Computed values

Sr2MgPt2 in Immm; r²SCAN; E_f -0.8 eV atom⁻¹
SbO(AsO4) in P21/c; r2SCAN+rVV10; atomic volume 13 Å3/atom [measured: SbO(AsO4) (P212121): volume = 14.04 Å³/atom (diffraction)]
trigonal Ga4Al5Sb9 in P3m1; r2SCAN+rVV10; theoretical density 4.83 g cm⁻³; ΔE vs. competing phases 0 meV per atom; cohesive energy of the solid 3.34 eV atom⁻¹
Ag5Hg2In5(SO4)12 in P2, (11-1) surface; r²SCAN (remark: perhaps lowered by a distortion); specific surface energy 0.5 J m⁻²